Simulation summary

Sc2CoAgSn2 (P3m1) by r2SCAN+rVV10 => shear modulus G 45 GPa, E-modulus 115 GPa
γ-Nb4N3, gap: HSE06, wavelength: 248, period: 100, width: 30, height: 150 by Meep, on PBEsol => WGP extinction ratio at 248 nm 27.4 dB, pass-axis transmittance of the wire grid at 248 nm 45 %
InAlTe3 (Cc), (010) slab by r²SCAN => surface energy 0.27 J/m2
Cd2ZnS3 (Imm2) by MPB, on r2SCAN with the gap of HSE06 => minimum center-to-center spacing of two waveguides at a wavelength of 1550 nm 1865 nm
Hf3Zr2Si4 (P2_1/c), (30-2) slab by r²SCAN => vacuum work function 3.88 eV
YMoN3 (C2/c) by r2SCAN+rVV10 => formation enthalpy -1.15 eV/atom
Zr4CoN2 (Cmcm) by r²SCAN => mass per unit volume 7.14 g cm⁻³, decomposition energy (negative if stable) 1 meV/atom, crystal binding energy relative to isolated atoms 6.54 eV/atom, Fermi-level density of states 0.41 per eV per atom
CaIn2Sb2 (P63/mmc) by r2SCAN+rVV10 (remark: only rough, in a semimetal) => intermediate-to-maximum principal plasma frequency ratio 0.64
Sr2CuGaO3S (P4/nmm) by r2SCAN+rVV10 => shear modulus G 61 GPa, E-modulus 154 GPa
Sr2In2O5 (Pbcm) by r²SCAN => average volume per atom 15.5 Å^3/atom [measured: Sr2In2O5 (Ima2): volume 15.46 Å³/atom (diffraction)]
YScB4 (P6/mmm), (11-24) slab by r²SCAN => vacuum work function 3.31 eV
Sr3Ga3N5 (C2/c), (101) surface by r²SCAN => surface energy 1.04 J/m2
SrLaFeSnO6 (P2_1) by HSE06, on the structure from r2SCAN+U, of the electrons alone, at long wavelengths => refractive index 2.108, optical anisotropy Δn 0.014
MgGa2SiN4 (Pmn21) by r2SCAN+rVV10 => average volume per atom 10.9 Å^3/atom
CaPd4P2 (P4_2/mnm) by r²SCAN => compression modulus 144 GPa
Ag2Te3 (Fdd2) by r2SCAN+rVV10 => hyperbolic bandwidth 0.00 eV, CIE 1976 a,b chroma 3, L* 76.8, CIELAB red–green component 1, b* value 3, minimum plasma frequency over polarization directions 1.94 eV